DFT results

r²SCAN predicts that B1 ZrN (+4.5% biaxial strain in the (110) plane) (remark: without LO-TO splitting) has a top zone-centre optical mode of 466 cm^-1.
GGA-PBE gives ZrPtGe (space group F-43m, No. 216) (remark: without LO-TO splitting) a top zone-centre optical mode of 203 cm^-1.
GGA-PBEsol predicts that ordered Sn0.5Si0.5O2 (space group Cmmm, No. 65) (remark: without LO-TO splitting) has a top zone-centre optical mode of 826 cm^-1.
DFT-LDA predicts that YSeH (space group P-6m2, No. 187) (+2.4% uniaxial strain along [11-20]) (remark: without LO-TO splitting) has a top zone-centre optical mode of 1132 cm^-1.
PBE+D3(BJ) predicts that Na4SrS2F2 (space group P4/mmm, No. 123) (remark: without LO-TO splitting) has a top zone-centre optical mode of 320 cm^-1.
In experiments on unstrained FeF2 (P42/mnm), the highest zone-centre phonon is 494 cm⁻¹ (Raman). SevenNet-0 (machine-learned potential) gives rutile FeF2 (space group P42/mnm, No. 136) (+1% uniaxial strain along [001]) (remark: without LO-TO splitting) a top zone-centre optical mode of 370 cm^-1.
SevenNet-0 (machine-learned potential) predicts that InGaSe3 (space group R3c, No. 161) (remark: without LO-TO splitting) has a top zone-centre optical mode of 240 cm^-1.
r2SCAN+rVV10 predicts that ordered In0.5Al0.5Sb (space group P-4m2, No. 115) (remark: without LO-TO splitting) has a top zone-centre optical mode of 315 cm^-1.
MACE-MPA-0+D3(BJ) (machine-learned potential) gives SnMoS4 (space group P-6m2, No. 187) (remark: without LO-TO splitting) a top zone-centre optical mode of 425 cm^-1.
PET-OMat-S (machine-learned potential) gives ordered Ge0.75Si0.25 (space group P3m1, No. 156) (+6.75% shear strain between [0001] and [11-20]) (remark: without LO-TO splitting) a top zone-centre optical mode of 383 cm^-1.
GGA-PBE predicts that a two-dimensional crystal of ordered Hf0.4Zr0.6S2 (-2.4% biaxial strain in its plane) (remark: without LO-TO splitting) has a top zone-centre optical mode of 346 cm^-1.
r²SCAN predicts that Sc5InN6 (space group P2/m, No. 10) (-2% uniaxial strain along [010]) (remark: without LO-TO splitting) has a top zone-centre optical mode of 663 cm^-1.
MACE-MPA-0 (machine-learned potential) gives Na2Pt (space group P63/mmc, No. 194) (+0.5% biaxial strain in the (10-10) plane) (remark: without LO-TO splitting) a top zone-centre optical mode of 215 cm^-1.
PBE+D3(BJ) predicts that ordered AlAs0.5Sb0.5 (space group R3m, No. 160) (remark: without LO-TO splitting) has a top zone-centre optical mode of 361 cm^-1.
PBE+D3(BJ) gives InGa3Se2S2 (space group P3m1, No. 156) (at 6 GPa) (remark: without LO-TO splitting) a top zone-centre optical mode of 350 cm^-1.
r²SCAN gives GaSnTe2 (space group P4/mmm, No. 123) (remark: without LO-TO splitting) a top zone-centre optical mode of 86 cm^-1.
SevenNet-0 (machine-learned potential) gives Mg2Zn5O7 (space group Cm) (remark: without LO-TO splitting) a top zone-centre optical mode of 550 cm^-1.
GFN1-xTB (tight binding) gives BiGa2AlP4 (space group Pm, No. 6) (remark: without LO-TO splitting) a top zone-centre optical mode of 401 cm^-1.
r²SCAN gives ordered Hf0.25Zr0.75O2 (space group C222, No. 21) (remark: without LO-TO splitting) a top zone-centre optical mode of 796 cm^-1.
PET-OMat-S (machine-learned potential) predicts that Fe3Co2Mn (space group P4/mmm, No. 123) (remark: without LO-TO splitting) has a top zone-centre optical mode of 287 cm^-1.
EAM (force field) predicts that CoCu (space group P-3m1, No. 164) (remark: without LO-TO splitting) has a top zone-centre optical mode of 296 cm^-1.
PET-MAD-S 1.6 (machine-learned potential) gives RuAl2 (space group Fddd) (+2% uniaxial strain along [100]) (remark: without LO-TO splitting) a top zone-centre optical mode of 457 cm^-1.
PET-OMat-S (machine-learned potential) predicts that PtPdSi2 (space group Pmc21, No. 26) (remark: without LO-TO splitting) has a top zone-centre optical mode of 389 cm^-1.
PET-MAD-S 1.6 (machine-learned potential) gives ordered Zr1.5Ti0.5N (space group Pm, No. 6) (remark: without LO-TO splitting) a top zone-centre optical mode of 532 cm^-1.
MACE-MPA-0 (machine-learned potential) gives Cs2AuAlI6 (space group P4/mmm) (remark: without LO-TO splitting) a top zone-centre optical mode of 268 cm^-1.
GGA-PBE predicts that MnFe6Co (space group P4/mmm, No. 123) (remark: without LO-TO splitting) has a top zone-centre optical mode of 319 cm^-1.
MACE-MPA-0 (machine-learned potential) gives InSnTe2 (space group P4/mmm, No. 123) (-0.5% biaxial strain in the (001) plane) (remark: without LO-TO splitting) a top zone-centre optical mode of 80 cm^-1.
CHGNet 0.3.0 (machine-learned potential) gives Mg3SeTe2 (space group Imm2, No. 44) (+2.25% biaxial strain in the (010) plane) (remark: without LO-TO splitting) a top zone-centre optical mode of 223 cm^-1.
GGA-PBEsol predicts that ordered In0.75Ga0.25P (space group Amm2, No. 38) (+3.38% shear strain between [100] and [010]) (remark: without LO-TO splitting) has a top zone-centre optical mode of 339 cm^-1.
MACE-MPA-0 (machine-learned potential) predicts that GaInAsSb (space group P3m1, No. 156) (remark: without LO-TO splitting) has a top zone-centre optical mode of 223 cm^-1.
Experimentally, TiO2 (rutile, P42/mnm) has a highest zone-centre phonon of 826 cm⁻¹ (Raman). GGA-PBEsol predicts that TiO2 (space group P3221) (remark: without LO-TO splitting) has a top zone-centre optical mode of 975 cm^-1.
GGA-PBE gives ordered Cd0.5Mg0.5Se (space group P3m1, No. 156) (remark: without LO-TO splitting) a top zone-centre optical mode of 261 cm^-1.